Calculated properties

crystal & symmetry & case & method & remark & result & experimental value \\
\hline
cubic TiSrO$_3$ & Pm$\bar{3}$m & +1.2% uniaxial strain along [111] & PBE0 & - & calculated E$_g$^dir 4.347 eV & unstrained TiSrO3 (perovskite, Pm-3m): smallest direct gap 3.75 eV (ellipsometry) \\
SnGe & Imm2 & +2.4% biaxial strain in the (100) plane & GGA-PBEsol & - & longest Ge bond length in the first coordination shell 2.687 Å; lattice strain Δd/d$_0$ of the (100) planes -1.937 % & - \\
AgCuCr2Se4 & Cm & +3% biaxial strain in the (001) plane, other dimensions held & GGA-PBE & - & max. atomic spin moment m$_s$ 2.785 μ_B & - \\
ScAl2BiO6 & R3 & - & GGA-PBE & - & formation energy from the elements -2.53 eV atom⁻¹ & - \\
AlCuSSe & R3m & - & DFT-LDA & - & B$_0$ 78 GPa & - \\
Pb6S5Se & C2/m & - & GGA-PBE & doubtful & harmonic mean of the directional hole effective masses 0.136 m_0 & - \\
WTa & R$\bar{3}$m & - & PET-OMat-S (machine-learned potential) & - & formation energy from the elements -0.07 eV atom⁻¹ & - \\
Cd$_4$SeS$_3$ & Pm$\bar{3}$m & - & revTPSS & - & average volume per atom 21.0 A^3/atom & - \\
MnP-type NiSi & Pnma & -0.8% biaxial strain in the (001) plane & GGA-PBE & doubtful: the k-mesh, or the interpolation on it, may be too coarse & near-Fermi-level density of states (DOS, window half-width ≈ 0.2 eV) 0.274 states/eV per atom & - \\
PbCdS$_2$ & P4/mmm & at 6 GPa & GGA-PBE & - & unit cell dimension a 3.971 Å; c-axis length 5.601 Å; mass density 7.216 g cm⁻³; ⟨d$_{NN}$⟩ 2.800 Å; minimum first-shell coordination distance d$_{min}$ of S 2.800 Å; longest S bond length in the first coordination shell 2.808 Å & - \\
SbFeO$_2$F$_2$ & C2/c & at 2 GPa & HSE03 & - & calculated E$_g$^dir 2.106 eV; max. atomic spin moment m$_s$ 4.272 μ_B & - \\
VSeO$_5$ & Pnma & - & GGA-PBE & - & total magnetic moment per atom 0.14 μB/atom & - \\
Zr$_2$SrBaO$_6$ & Fm$\bar{3}$m & on the lattice of BaSrTi2O6 & r²SCAN & - & ⟨d$_{NN}$⟩ 2.143 Å; average nearest-neighbor distance at the 6-coordinate Zr site 1.979 Å & - \\
Al$_2$LuYO$_6$ & I$\bar{4}$2m & - & PET-OMat-S (machine-learned potential) & without LO-TO splitting & maximum zone-center phonon frequency (no LO-TO splitting) 782 cm^-1 & - \\
In$_3$CoLu$_2$ & P6$_3$/mmc & spins alternating (0001) planes & GGA-PBEsol & - & average volume per atom 20.6 A^3/atom & - \\
Sc$_2$YLaO$_6$ & P$\bar{3}$m1 & +3% biaxial strain in the (10-10) plane & mBJ & - & harmonic mean of the directional hole effective masses 2.019 m_0 & - \\
PtRhO$_4$ & Pmmm & +2.4% biaxial strain in the (001) plane & r²SCAN & - & near-Fermi-level density of states (DOS, window half-width ≈ 0.4 eV) 0.560 states/eV per atom & - \\
O'3-NiNaO$_2$ & - & - & GGA-PBE & not the ground state & total magnetic moment per atom 0.00 μB/atom & - \\
Si5CGe4 & Imm2 & +1.5% biaxial strain in the (001) plane & GFN1-xTB (tight binding) & - & strain energy E$_s$ 3.679 meV/atom; average of the two in-plane principal stresses (tension taken as positive) 1.915 GPa & - \\
Sn$_3$GeSi$_2$ & P3m1 & -0.5% biaxial strain in the (10-10) plane & mBJ & - & calculated band gap E$_g$ 0.35 eV & - \\
cubic SnTe & - & - & GGA-PBEsol & - & isotropic shear modulus μ (Hill approximation) 31.25 GPa; polycrystalline Young's modulus (Hill) 76.99 GPa; elastic stiffness constant C$_{11}$ 139.0 GPa; elastic stiffness constant C$_{12}$ 2.30 GPa; elastic stiffness constant C$_{44}$ 17.36 GPa; Voigt-Reuss-Hill Poisson ratio ν$_{VRH}$ 0.232 & shear modulus 20.8 GPa (isotropic average of measured elastic constants), Young's modulus 51.2 GPa (ultrasonic pulse echo), C11 112.5 GPa (298 K), C12 7.5 GPa (298 K), C44 11.33 GPa (rock salt, 300 K), Poisson's ratio 0.267 (isotropic average of measured elastic constants) \\
L12 Fe3Pt & Pm-3m & - & GGA-PBEsol & - & formation energy from the elements -0.04 eV atom⁻¹ & - \\
Zr$_3$HfSi$_8$ & Amm2 & - & optB88-vdW & - & average volume per atom 17.1 A^3/atom & - \\
HfNbCN & P4/mmm & - & GGA-PBEsol & - & average volume per atom 11.2 A^3/atom & - \\
Ti$_3$ZrSi$_3$Ge & Pm & -4.5% biaxial strain in the (001) plane & GGA-PBEsol & - & average volume per atom 14.8 A^3/atom & - \\
Zn$_2$SrAs$_2$ & P$\bar{3}$m1 & - & PBEsol+D3 & - & formation energy from the elements -0.64 eV atom⁻¹ & - \\
RuO$_4$ & C2/c & +1.6% uniaxial strain along [001], other dimensions held & HSE06@PBE & - & calculated E$_g$^dir 3.805 eV & - \\
NbCs$_3$O$_8$ & I$\bar{4}$2m & - & PBE0@PBE & - & calculated E$_g$^dir 6.080 eV & - \\
Ga4P3As & Cm & -3% uniaxial strain along [010] & GGA-PBEsol & - & calculated E$_g$^dir 1.051 eV & - \\
B2 TiRh & Pm-3m & - & DFT-LDA & - & average volume per atom 14.2 A^3/atom & TiRh (P4/mmm): volume 14.60 Å³/atom (diffraction) \\
NiCo$_4$Fe$_5$ & R$\bar{3}$m & - & EAM (force field) & without LO-TO splitting & maximum zone-center phonon frequency (no LO-TO splitting) 286 cm^-1 & - \\
AlGaSc$_2$N$_4$ & P3m1 & - & GGA-PBE & doubtful: it includes the strain energy of another functional's geometry & formation energy from the elements -1.29 eV atom⁻¹ & - \\